DFT results

DFT (PBEsol) run on calcite-type InBO3 finished: calculated smallest direct gap = 3.277 eV
DFT (PBE) run on TaNb2Ru9 (space group P4/mmm, No. 123), under uniaxial strain of -2.4% in the [110] direction finished: density of states within about 0.4 eV of the Fermi level = 1.110 states/eV per atom, energy relative to the unstrained cell = 10.40 meV/atom, uniaxial stress, positive in tension = -9.558 GPa
DFT (PBEsol) run on Ag3Zn (space group Pm-3m, No. 221), lattice fixed to that of Pt3Zn finished: density of states within about 0.2 eV of the Fermi level = 0.258 states/eV per atom, mean Fermi velocity = 12.24 10⁵ m/s
LAK run on Mg3Sb2 (space group P-3m1, No. 164) finished: elastic constant C33 = 84.04 GPa, elastic constant C44 = 10.32 GPa, Poisson's ratio (Hill average) = 0.343, longitudinal speed of sound in a polycrystal = 4.019 km/s, transverse speed of sound in a polycrystal = 1.966 km/s, elastic Debye temperature = 219.5 K [measured: longitudinal speed of sound = 3.79 km/s, transverse speed of sound = 1.984 km/s (polycrystal, resonant ultrasound spectroscopy), Debye temperature = 241 K (single crystal, calorimetric, T^3 term of low-temperature heat capacity)]
DFT (PBEsol) run on Co3Cu3Sb2 (space group P-4m2, No. 115) finished: lattice constant a = 3.736 Å, lattice constant c = 7.474 Å, density = 9.728 g/cm³, mean distance to the nearest neighbour = 2.628 Å
DFT (PBEsol) run on CdIn2SnSb4 (space group Cm, No. 8), +1.5% (001) biaxial strain finished: volume = 35.0 Å³ per atom
DFT (PBE) run on ordered Si0.5Sn0.5 (space group P63/mmc, No. 194) finished: density of states within about 0.2 eV of the Fermi level = 0.549 states/eV per atom, mean Fermi velocity = 9.763 10⁵ m/s, energy relative to the R3m structure = 227.2 meV/atom
r2SCAN meta-GGA run on Rb2PdCl4 (space group P4/mmm, No. 123) (remark: without LO-TO splitting) finished: top optical phonon = 318 cm⁻¹
DFT (PBEsol) run on Hf2TiRuN4 (space group Pmmm, No. 47) finished: density of states within about 0.2 eV of the Fermi level = 0.480 states/eV per atom
r²SCAN+D4 run on SiO2 (space group P6222, No. 180), +1% (11-20) biaxial strain finished: mean electron mass = 0.52 electron masses [measured: SiO2 (amorphous): electron mass = 0.5 m_e (film, tunnelling effective mass, thermally grown thin oxide, Fowler-Nordheim tunnelling)]
PET-OMAD-S (machine-learned potential) run on VTa2NbC4 (space group Pmm2, No. 25), under uniaxial strain of -0.75% in the [100] direction finished: energy relative to the unstrained cell = 0.685 meV/atom, uniaxial stress, positive in tension = -2.831 GPa
r2SCAN meta-GGA run on SnSSe, two-dimensional structure (remark: doubtful) finished: ionization potential = 6.71 eV
rVV10 run on epsilon-TaN (space group P-62m, No. 189), +1.5% (0001) biaxial strain finished: density of states within about 0.2 eV of the Fermi level = 0.094 states/eV per atom
SCAN run on Li3SbNi2O6 (space group C2/c, No. 15) (remark: doubtful: it includes the strain energy of another functional's geometry) finished: energy of formation = -1.76 eV per atom
MACE-MPA-0 (machine-learned potential) run on ordered RuGe0.5Si0.5 (space group P21, No. 4) (remark: without LO-TO splitting) finished: top optical phonon = 409 cm⁻¹
PET-OMat-S (machine-learned potential) run on GaCrP (space group P-62m, No. 189) (remark: without LO-TO splitting) finished: top optical phonon = 369 cm⁻¹
RPBE run on ordered CoGa0.5Al0.5 (space group P4/mmm, No. 123), -1% (110) biaxial strain finished: density of states within about 0.2 eV of the Fermi level = 0.537 states/eV per atom, mean Fermi velocity = 2.495 10⁵ m/s, energy relative to the unstrained cell = 2.661 meV/atom, mean in-plane stress, positive in tension = -3.603 GPa
rev-vdW-DF2 run on WZrS3Se (space group P3m1) finished: volume = 20.8 Å³ per atom
r2SCAN meta-GGA run on α-MgSO4, under uniaxial strain of -0.75% in the [010] direction finished: longest distance from Mg to its first shell of neighbours = 2.134 Å, mean transverse strain = 0.143 %
PBEsol+U run on CaLa2CrO6 (space group R-3, No. 148) finished: calculated band gap = 0.00 eV
r2SCAN meta-GGA run on NbWTi2Se8 (space group P3m1, No. 156), P = 6 GPa finished: calculated band gap = 0.00 eV
SevenNet-0 (machine-learned potential) run on In2GaAlO6 (space group P-6m2, No. 187) finished: shear modulus (Hill average) = 70.17 GPa, Young's modulus (Hill average) = 185.5 GPa, elastic constant C11 = 255.3 GPa, elastic constant C12 = 139.9 GPa, elastic constant C13 = 126.9 GPa, elastic constant C33 = 263.0 GPa
DFT-LDA run on TiW2HfSi4 (space group Pmm2), +1.2% biaxial strain in the (001) plane finished: volume = 15.2 Å³ per atom
PBE+D3(BJ) run on ordered GaSe0.75S0.25 (space group R3m, No. 160) finished: volume = 23.6 Å³ per atom
HSE06@PBE run on Se (space group P3121) finished: calculated smallest direct gap = 1.087 eV [measured: smallest direct gap = 1.95 eV (at an unstated temperature)]
DFT (PBEsol) run on FeCo4Ni (space group P3m1, No. 156), -0.5% (0001) biaxial strain finished: strain normal to the (0001) plane = 0.294 %
vdW-DF-cx run on ordered ZnS0.5Te0.5 (space group R3m, No. 160), under uniaxial strain of +2.25% in the [0001] direction finished: calculated band gap = 0.16 eV [measured: unstrained ZnS0.5Te0.5 (alloy): band gap = 2.36 eV]
HSEsol run on ScNbN2O (space group Cmmm, No. 65), under uniaxial strain of -1% in the [010] direction finished: calculated smallest direct gap = 2.523 eV
PBE+D3 run on ordered InP0.5As0.5 (space group P-4m2, No. 115) (remark: doubtful: it includes the strain energy of another functional's geometry) finished: energy relative to the R3m order = -1.294 meV/atom
PET-OMat-S (machine-learned potential) run on CdCoC2S6 (space group R-3) (remark: without LO-TO splitting) finished: top optical phonon = 853 cm⁻¹
optB88-vdW run on CaZnO2 (space group I41/amd) finished: hole mass (harmonic mean over directions) = 1.208 m_e
DFT-LDA run on trigonal Te, +2% biaxial strain in (0001), no Poisson relaxation finished: energy relative to the unstrained cell = 5.732 meV/atom, mean in-plane stress, positive in tension = 1.422 GPa